Q: What does LDA give for HfW2N (space group I4/mmm)?
A: The TD-DFT optical penetration depth δ_p at λ = 30.4 nm is 7.7 nm, the TD-DFT optical penetration depth δ_p at λ = 58.4 nm is 6.1 nm, the TD-DFT reflectivity R at λ = 30.4 nm is 2.37 % and the TD-DFT reflectivity R at λ = 58.4 nm is 32.7 %.

Q: What does r²SCAN give for CsCuO (space group Cmcm)?
A: The mass density is 4.51 g/cm^3, the formation energy with respect to competing phases is -57 meV/atom and the cohesive energy is 3.54 eV per atom.

Q: What does r²SCAN give for Li5MgSiP (space group P-6m2)?
A: The mean atomic volume is 16.6 Å³/atom.

Task: estimate the HSE result for MoNCl (space group C2/m).
Answer: theoretical energy gap 0.00 eV

Q: What does an independent-particle absorption spectrum (r2SCAN+rVV10, shifted to HSE06's gap) give for InNbCl6 (space group P312)?
A: The optical anisotropy Δn (589 nm) is 1.882, the refractive index at a wavelength of 589 nm is 0.36 and the theoretical optical absorption edge minus bandgap is 0.00 eV.

Task: estimate the r²SCAN result for YNi3H (space group P63/mmc).
Answer: formation energy per atom -0.29 eV per atom

Task: estimate the HSE result for proustite Ag3AsS3.
Answer: theoretical E_g (direct) 2.42 eV
Experiment gives it a smallest direct gap of 2.17 eV (optical absorption).

Task: estimate the PBEsol, at 300 K with vibrations result for NaAgBi2S4 (space group C2/m).
Answer: PBEsol volume at 300 K including vibrational effects 22.78 Å³/atom

Q: What does r2SCANh give for KNa2BP2 (space group C2/m)?
A: The theoretical E_g (direct) is 2.90 eV and the mass density is 1.72 g/cm^3.

Q: What does Boltzmann equation in r2SCAN give for SrCu2O4 (space group Ibam) (temperature: 300)?
A: The κ_l,avg (300 K, phonon BTE, r2SCAN) is 10.92 W m⁻¹ K⁻¹, the r2SCAN BTE phonon thermal conductivity κ_ph in the direction of poorest heat conduction at 300 K is 4.02 W m⁻¹ K⁻¹, the ratio of maximum to minimum directional lattice thermal conductivity at 300 K from the Boltzmann transport equation with the r2SCAN functional is 5.91, the average phonon broadening relative to mode frequency at 300 K from the BTE with the r2SCAN functional is 1.6 % and the proportion of κ_L due to wave-like phonon tunnelling at 300 K (Boltzmann equation, r2SCAN) is 4 %.

Task: estimate the perturbation theory (PBEsol) result for HoSI (space group Pmmn).
Answer: optical dielectric constant (AMSET input) 5.0

Q: What does r2SCAN+rVV10 give for Ra2CaCl6 (space group Immm)?
A: The mean atomic volume is 31.3 Å³/atom.

Task: estimate the r²SCAN result for ScMoTcOs (space group F-43m).
Answer: mean atomic volume 15.5 Å³/atom

Task: estimate the r²SCAN result for YB2C2 (space group P4/mbm).
Answer: formation energy per atom -0.54 eV per atom

Q: What does r²SCAN give for La2NiGa10 (space group I4/mmm)?
A: The mean atomic volume is 18.9 Å³/atom.

Task: estimate the r2SCAN+rVV10 result for LaOs2GeSi (space group I4mm).
Answer: principal EFG component V_zz at La -20.14 10²¹ V/m², field-gradient asymmetry (V_xx − V_yy)/V_zz at the La nucleus 0.00 and highest nuclear quadrupole resonance frequency of lanthanum-139 21.49 MHz

Task: estimate the r²SCAN result for Pd2AgSn (space group Fm-3m).
Answer: magnetization M 0.00 Bohr magnetons per atom

Q: What does r²SCAN give for Cs3InF6 (space group Fm-3m)?
A: The mass density is 4.53 g/cm^3 and the cohesive energy is 3.93 eV per atom.

Q: What does r²SCAN give for NaSrBiF6 (space group P3)?
A: The formation energy per atom is -3.27 eV per atom.

Q: What does r²SCAN give for Li2CdSb (space group Fm-3m)?
A: The spin polarization of the current (negative for minority spin) is 0.0 %, the minimum directional plasma frequency is 6.44 eV, the maximum directional plasma frequency ω_p,max is 6.44 eV, the ρ_0λ is 14.1 10⁻¹⁶ Ω m², the (ρλ)_min (best transport axis) is 14.1 10⁻¹⁶ Ω m² and the resistivity scaling figure of merit ρ_0 × λ (worst axis) is 14.1 10⁻¹⁶ Ω m².

Task: estimate the GGA-PBEsol result for CaMg2Ga2 (space group I4/mmm).
Answer: ρ(300 K) 16.9 μΩ cm

Task: estimate the GGA-PBEsol result for Cs2LiAlAs2 (space group Ibam).
Answer: mass density 4.39 g/cm^3

Task: estimate the r2SCAN+rVV10 result for Na2Ge2Si2O7 (space group P-3).
Answer: theoretical E_g (direct) 4.01 eV

Task: estimate the r²SCAN result for Rh4Hg3Sn (space group Im-3m).
Answer: mass density 14.10 g/cm^3, formation energy with respect to competing phases 123 meV/atom, cohesive energy 3.36 eV per atom and density of states at the Fermi level 0.44 per eV per atom